First-principles data

orthorhombic gallium orthophosphate (GaPO₄) (Imma, #74) by DFT (PBE) -> theoretical band gap Eg 2.72 eV; vs measured: GaPO4 (P3121): band gap = 7.1 eV